tetragonal sodium metaniobate (P4/mbm, tetragonal) | DFT-PBEsol | calculated smallest direct gap 1.761 eV; vs measured: NaNbO3 (Pbcm): smallest direct gap 4.45 eV (295 K, spectroscopic ellipsometry)
caesium hexachlorogermanate (Cs2GeCl6) (Fm-3m, cubic) | GW (G0W0 from PBE) | calculated smallest direct gap 4.822 eV
ordered MgS0.5Se0.5 (P-4m2, tetragonal) | DFT-PBEsol | calculated smallest direct gap 2.610 eV
ordered CsNiCl1.5I1.5 (Cm, monoclinic), spins alternating (001) planes | DFT-PBE | calculated smallest direct gap 1.005 eV